Simulation summary

ordered Si<sub>0.5</sub>Ge<sub>0.5</sub>O<sub>2</sub> [Cmmm] | DFT (PBE) | E<sub>form</sub>: -2.09 eV per atom
HgTe [F-43m], +2.4% uniaxial strain along [001] | revPBE+D3(BJ) | volume per atom: 35.1 Å³ per atom; vs lab value: unstrained HgTe (F-43m): volume 34.01 Å³/atom (diffraction)
V3AgZn8 [P4/mmm] | MACE-MPA-0 (machine-learned potential) | Voigt–Reuss–Hill shear modulus: 55.23 GPa | VRH-averaged elastic modulus E: 142.8 GPa | elastic constant C<sub>11</sub>: 157.3 GPa | elastic constant C<sub>12</sub>: 92.43 GPa | elastic constant C<sub>13</sub>: 95.47 GPa | elastic constant C<sub>33</sub>: 149.9 GPa
Ga2InB3Sb6 [R3], at 3 GPa | rev-vdW-DF2 | volume per atom: 22.4 Å³ per atom